Computed values

Q: What does HSE06@PBE give for Y3CCl5 (P-62m, no. 189)?
A: The computed E_g is 1.94 eV.

Task: estimate the GGA-PBEsol result for MnLi2SiO4 (Fmm2, no. 42).
Answer: computed E_g 1.83 eV

Task: estimate the r²SCAN result for Hf2SnBaO6 (Pmm2, no. 25) (+0.8% biaxial strain in the (001) plane).
Answer: computed E_g 3.54 eV

Q: What does r²SCAN give for 2H-SiC (started as wurtzite)?
A: The computed E_g is 2.66 eV.
In the lab, SiC (P63mc) shows a band gap of 3.2 eV (2H).

Q: What does PBE0 give for YCs2AsSe (P-6m2, no. 187) (+2% biaxial strain in the (0001) plane, other dimensions held) (remark: doubtful: the step to a band edge, which was taken from another method's bands, may not hold here)?
A: The computed E_g is 1.12 eV.

Q: What does GGA-PBE give for Zr2HfSiO8 (C222, no. 21) (on the lattice of HfZr2TiO8)?
A: The computed E_g is 3.50 eV.

Q: What does LDA give for Ta2SSe3 (Cm, no. 8)?
A: The computed E_g is 0.00 eV.

Q: What does HSE06 give for Ti3HfO8 (P2/m, no. 10)?
A: The computed E_g is 3.50 eV.

Task: estimate the HSE06 result for ZrSe2 (P-3m1, no. 164) (-1% uniaxial strain along [1-100]) (remark: doubtful: the step to a band edge, which was taken from another method's bands, may not hold here).
Answer: computed E_g 0.57 eV
In experiments on unstrained ZrSe2 (1T, P-3m1), the band gap is 1.1 eV.

Task: estimate the LDA result for MoSeTe (P-6m2, no. 187) (+1% biaxial strain in the (0001) plane).
Answer: computed E_g 0.49 eV

Task: estimate the GGA-PBEsol result for InTl2LiF6 (Fm-3m, no. 225) (+2% uniaxial strain along [001]).
Answer: computed E_g 3.94 eV

Task: estimate the HSE06 result for KCsTeCl6 (F-43m, no. 216) (+3% biaxial strain in the (111) plane).
Answer: computed E_g 3.56 eV

Task: estimate the GW (G₀W₀@PBE) result for GeSiC2 (P63mc, no. 186).
Answer: computed E_g 3.06 eV

Task: estimate the MS2 result for zinc-blende AlP (F-43m).
Answer: computed E_g 2.00 eV
Experimentally, it has a band gap of 2.5 eV (4 K, excitonic edge of the indirect gap).

Task: estimate the PBE0 result for rutile SnO2 (-1.5% biaxial strain in the (001) plane).
Answer: computed E_g 3.24 eV
In the lab, unstrained SnO2 (P42/mnm) shows a band gap of 3.59 eV.

Q: What does GGA-PBEsol give for NbTl3S2Se2 (Fmm2, no. 42) (-3.6% biaxial strain in the (001) plane, other dimensions held)?
A: The computed E_g is 1.14 eV.

Task: estimate the AM05 result for GaIn3Ag3Au (Amm2, no. 38).
Answer: computed E_g 0.00 eV

Task: estimate the r²SCAN result for LaTe (P63mc, no. 186).
Answer: computed E_g 0.00 eV
Measurements on LaTe (NaCl type, Fm-3m) find a band gap of 0 eV (a metal, no gap).

Q: What does r²SCAN+D3(BJ) give for AlGa2Sc3N6 (Cm, no. 8) (at 12 GPa)?
A: The computed E_g is 2.33 eV.

Task: estimate the GW (G₀W₀@PBE) result for w-AlN (-0.5% biaxial strain in the (0001) plane).
Answer: computed E_g 5.61 eV
Experimentally, unstrained AlN (wurtzite, P63mc) has a band gap of 6.2 eV (298 K).

Task: estimate the GGA-PBE result for NbAgO3 (C2/c, no. 15).
Answer: computed E_g 2.27 eV
As measured, NbAgO3 (phase not stated) has a band gap of 2.7 eV.

Task: estimate the GGA-PBEsol result for CeRu4P12 (Im-3) (at 4 GPa) (remark: doubtful: the gap is so narrow that the bands may be crossed or inverted).
Answer: computed E_g 0.03 eV
Experimentally, CeRu4P12 (filled skutterudite, Im-3) at ambient pressure has a band gap of 0.09 eV (resistivity).

Q: What does HSE06@PBE give for Mg4Cl5F3 (P-43m)?
A: The computed E_g is 4.85 eV.

Q: What does PBE0@PBE give for GeSiO4 (C2) (+0.8% biaxial strain in the (001) plane)?
A: The computed E_g is 7.04 eV.